Computed values

crystal; symmetry; case; functional; atomic volume [Å3/atom]; expt.
orthorhombic FeSi₂; -; -1% equibiaxial strain in (010); GGA-PBEsol; 12.0; unstrained FeSi2 (Cmce): volume = 12.54 Å³/atom (diffraction)
A15 Nb₃Pt; -; -; r2SCAN meta-GGA; 17.3; volume = 17.13 Å³/atom (diffraction)
C₅H₁₃Cl₃N₂Zn; P2₁; 4 GPa; PET-MAD-S 1.6+D3(BJ) (machine-learned potential); 9.0; C5H13Cl3N2Zn (P21) at ambient pressure: volume = 11.21 Å³/atom (293 K, diffraction)
CsPbBr₃; P4/mbm; -; r2SCAN meta-GGA; 40.8; CsPbBr3 (Pnma): volume = 39.83 Å³/atom (diffraction)
K₂NaYCl₆; R-3; -1.5% equibiaxial strain in (0001); HSE06 hybrid DFT; 29.3; -
Ti4WC4N; R-3m; -; r2SCAN meta-GGA; 10.0; -
C₁₀H₅ClF₂N₂OS; P-1; -; rVV10; 11.6; volume = 12.41 Å³/atom (296 K, diffraction)
Ti₃Mo₃C₄; P3m1; -; r2SCAN meta-GGA; 12.3; -
CaHF; P4/nmm; -; HSE06 hybrid DFT; 13.6; -
CoCu; P-3m1; -; PET-OMat-S (machine-learned potential); 11.4; -
NaP₃O₈; C2/m; -; CHGNet 0.3.0 (machine-learned potential); 11.4; -
VMn₂Si; P4/mmm; -1.5% equibiaxial strain in (001); vdW-DF2; 11.8; -